Calculated properties

LDA run on AgHI2 [I4/mcm] (remark: doubtful) finished: hole mass (harmonic mean over directions) = 1.179 m_e
HISS run on Pt3Nb [Pm-3m] finished: volume = 15 Å³/atom [experimental value: Pt3Nb (P21/m): volume 15.35 Å³/atom (diffraction)]
rVV10 run on SnAl2BaO6 [P-3m1] finished: volume = 13 Å³/atom
BEEF-vdW run on RuAsTe [P21/c] finished: volume = 21 Å³/atom